* V2Tl4O7 (No. 186): r²SCAN+rVV10 mean atomic volume 18.8 Å³/atom [experiment: V2Tl4O7 (P-3m1): volume 18.17 Å³/atom (293 K, diffraction)]
* ZnAuK (No. 129): DFT-r2SCAN mean atomic volume 26.6 Å³/atom
* K2O (No. 189): r²SCAN+rVV10 mean atomic volume 19.0 Å³/atom [experiment: K2O (Fm-3m): volume 22.22 Å³/atom (diffraction)]
* FeSbS (P21/c): DFT-r2SCAN mean atomic volume 16.4 Å³/atom [experiment: volume 16.59 Å³/atom (diffraction)]
* CNOF5 (No. 1): rev-vdW-DF2 mean atomic volume 14.6 Å³/atom
* K7Cs2O3I3 (No. 123): DFT-r2SCAN mean atomic volume 32.5 Å³/atom
* Ag7Yb2 (No. 63): DFT-r2SCAN mean atomic volume 20.1 Å³/atom
* Cu2ScNaP2 (No. 164): DFT-r2SCAN mean atomic volume 16.9 Å³/atom
* In3Zr (No. 139): DFT-r2SCAN mean atomic volume 22.3 Å³/atom
* YHCl (No. 166): r²SCAN+rVV10 mean atomic volume 18.4 Å³/atom
* GaNaCs2Sb2 (No. 72): r²SCAN+rVV10 mean atomic volume 36.5 Å³/atom
* SnThPo (No. 139): r²SCAN+rVV10 mean atomic volume 30.8 Å³/atom
* KZnScSe3 (P21/m): r²SCAN+rVV10 mean atomic volume 25.8 Å³/atom
* MgZrPt2 (Fm-3m): DFT-r2SCAN mean atomic volume 17.3 Å³/atom
* YTe5 (P4/nmm): r²SCAN+rVV10 mean atomic volume 31.9 Å³/atom
* HfScN2 (No. 141): DFT-r2SCAN mean atomic volume 11.4 Å³/atom
* NbTi4C4N (No. 12): DFT-r2SCAN mean atomic volume 10.2 Å³/atom
* CaSr6H12Br2 (No. 174): DFT-r2SCAN mean atomic volume 16.2 Å³/atom
* SbS3F5 (No. 5): DFT-r2SCAN mean atomic volume 20.7 Å³/atom
* Cd3K2Br8 (No. 166): r²SCAN+rVV10 mean atomic volume 32.8 Å³/atom
* TiHf6Ba7O21 (No. 148): DFT-r2SCAN mean atomic volume 14.3 Å³/atom
* Al3Th3Si (No. 44): DFT-PBEsol mean atomic volume 23.9 Å³/atom
* SnRuLa (No. 129): DFT-PBEsol mean atomic volume 24.4 Å³/atom
* Pt3Y5 (No. 130): DFT-r2SCAN mean atomic volume 24.6 Å³/atom